Relaxed structures from a DFT study of GaAs (F-43m) with F on 3.12% of the As sites (6.9×10²⁰ cm⁻³); periodic array of neutral dopants, at the undoped r2SCAN lattice

They can include metastable forms, forms that only their symmetry keeps from distorting, and reference structures, such as a clean host or a free molecule. Many lattices were held, and may come from another functional.

A doped cell (31 As, 1 F and 32 Ga atoms), relaxed in r2SCAN on the undoped crystal's lattice:
64
Lattice="11.336 0 0 0 11.336 0 0 0 11.336" pbc="T T T"
Ga 5.689 0.004 0.016
Ga 2.833 2.842 0.001
Ga 11.332 5.647 0.016
Ga 5.664 5.672 0.012
Ga 8.494 8.503 0.001
As 1.42 1.397 1.414
As 4.252 4.244 1.426
As 1.417 7.075 1.417
As 7.092 7.084 1.426
As 4.261 9.919 1.417
As 9.939 9.916 1.414
As 7.123 1.442 1.459
As 9.894 4.213 1.459
Ga 2.852 0 2.834
Ga 2.818 5.647 2.838
Ga 0 8.484 2.834
Ga 5.689 8.518 2.838
Ga 8.579 0.016 2.85
Ga 11.32 2.757 2.85
Ga 5.691 2.869 2.869
Ga 8.467 5.645 2.869
F 10.46 0.876 3.71
As 1.42 9.916 4.231
As 4.265 1.417 4.251
As 1.375 4.213 4.275
As 7.124 4.212 4.314
As 4.251 7.085 4.254
As 9.919 7.071 4.251
As 7.123 9.961 4.275
Ga 8.74 2.595 5.429
Ga 11.32 0.016 5.591
Ga 5.691 0.035 5.703
Ga 2.849 2.832 5.666
Ga 11.301 5.645 5.703
Ga 5.681 5.655 5.668
Ga 2.833 8.503 5.676
Ga 8.504 8.487 5.666
As 1.375 1.442 7.047
As 7.124 1.48 7.046
As 9.856 4.212 7.046
As 9.894 9.961 7.047
As 4.246 4.257 7.091
As 1.408 7.084 7.078
As 7.079 7.09 7.091
As 4.252 9.928 7.078
Ga 2.818 0.004 8.481
Ga 8.467 0.035 8.479
Ga 5.681 2.834 8.489
Ga 11.301 2.869 8.479
Ga 2.822 5.672 8.506
Ga 8.502 5.655 8.489
Ga 5.664 8.514 8.506
Ga 11.332 8.518 8.481
As 4.251 1.42 9.919
As 9.919 1.417 9.905
As 1.408 4.244 9.918
As 7.079 4.257 9.924
As 4.251 7.085 9.919
As 9.916 7.085 9.919
As 1.417 9.919 9.909
As 7.092 9.928 9.918
Ga 0 0 11.318
Ga 8.504 2.832 11.321
Ga 2.837 8.499 11.333

A doped cell (31 As, 1 F and 32 Ga atoms), relaxed in r2SCAN on the undoped crystal's lattice:
64
Lattice="11.336 0 0 0 11.336 0 0 0 11.336" pbc="T T T"
Ga 0 0 0.002
Ga 5.68 0.002 0.012
Ga 2.822 2.832 0.012
Ga 8.502 2.834 0.002
Ga 5.668 5.668 0
Ga 11.334 5.656 0.012
Ga 2.834 8.502 0
Ga 8.504 8.514 0.012
As 1.391 1.414 1.443
As 7.111 1.42 1.443
As 4.249 4.249 1.419
As 9.916 4.225 1.443
As 1.415 7.083 1.419
As 7.087 7.087 1.419
As 4.253 9.921 1.419
As 9.922 9.945 1.443
Ga 2.832 0 2.834
Ga 5.67 2.834 2.834
Ga 2.822 5.656 2.836
Ga 8.502 5.666 2.834
Ga 0 8.504 2.834
Ga 5.68 8.514 2.836
Ga 8.571 0.069 2.903
Ga 11.267 2.765 2.903
As 7.111 4.225 4.248
As 1.391 9.945 4.248
As 4.251 1.417 4.251
F 9.919 1.417 4.251
As 1.391 4.225 4.254
As 4.251 7.085 4.251
As 9.919 7.085 4.251
As 7.111 9.945 4.254
Ga 11.267 0.069 5.599
Ga 8.571 2.765 5.599
Ga 5.67 0 5.668
Ga 2.832 2.834 5.668
Ga 0 5.666 5.668
Ga 5.68 5.656 5.666
Ga 2.822 8.514 5.666
Ga 8.502 8.504 5.668
As 1.391 1.42 7.059
As 7.111 1.414 7.059
As 4.253 4.249 7.083
As 9.922 4.225 7.059
As 1.415 7.087 7.083
As 7.087 7.083 7.083
As 4.249 9.921 7.083
As 9.916 9.945 7.059
Ga 2.822 0.002 8.49
Ga 8.502 0 8.5
Ga 0 2.834 8.5
Ga 5.68 2.832 8.49
Ga 2.834 5.668 8.502
Ga 8.504 5.656 8.49
Ga 5.668 8.502 8.502
Ga 11.334 8.514 8.49
As 4.251 1.417 9.919
As 9.919 1.417 9.919
As 1.415 4.249 9.921
As 7.087 4.249 9.917
As 4.251 7.085 9.919
As 9.919 7.085 9.919
As 1.415 9.921 9.917
As 7.087 9.921 9.921

A doped cell (31 As, 1 F and 32 Ga atoms), relaxed in r2SCAN on the undoped crystal's lattice:
64
Lattice="11.336 0 0 0 11.336 0 0 0 11.336" pbc="T T T"
Ga 11.316 0.007 0.026
Ga 2.813 2.825 0.024
Ga 8.493 8.537 0.009
Ga 5.742 0.029 0.079
Ga 8.484 2.776 0.053
As 4.281 4.213 1.423
As 9.872 4.317 1.377
As 1.459 7.042 1.378
As 7.062 7.114 1.4
As 9.944 9.899 1.446
As 4.243 9.954 1.425
As 1.331 1.449 1.502
As 7.28 1.315 1.614
Ga 5.717 2.773 2.819
Ga 2.887 5.669 2.822
Ga 8.486 5.729 2.828
Ga 0.048 8.447 2.786
Ga 5.673 8.539 2.83
Ga 2.804 0.008 2.857
Ga 11.318 3.065 2.852
Ga 8.916 11.264 3.252
As 7.039 4.312 4.211
As 1.383 9.901 4.228
As 4.248 1.418 4.253
F 9.92 2.603 4.256
As 1.46 4.317 4.297
As 4.25 7.122 4.254
As 9.915 7.109 4.255
As 7.111 9.898 4.282
Ga 10.917 11.269 5.259
Ga 5.691 0.007 5.651
Ga 2.782 2.777 5.686
Ga 8.515 3.063 5.659
Ga 0.011 5.732 5.682
Ga 5.614 5.669 5.686
Ga 8.448 8.449 5.726
Ga 2.825 8.541 5.677
As 1.221 1.317 6.893
As 7.164 1.447 7.008
As 4.22 4.212 7.084
As 9.963 4.316 7.132
As 7.04 7.041 7.132
As 1.439 7.115 7.108
As 9.893 9.899 7.062
As 4.256 9.953 7.085
Ga 2.759 0.031 8.429
Ga 8.519 0.006 8.48
Ga 0.016 2.777 8.455
Ga 5.685 2.825 8.487
Ga 2.837 5.656 8.509
Ga 0.01 8.538 8.499
Ga 5.653 8.524 8.519
Ga 8.487 5.669 8.559
As 4.249 1.402 9.923
As 9.918 1.419 9.921
As 1.413 4.213 9.893
As 4.25 7.085 9.921
As 9.92 7.122 9.922
As 1.417 9.953 9.928
As 7.086 9.953 9.917
As 7.086 4.213 9.953
Ga 0.014 5.669 11.287
Ga 5.663 5.657 11.334
Ga 2.848 8.523 11.327
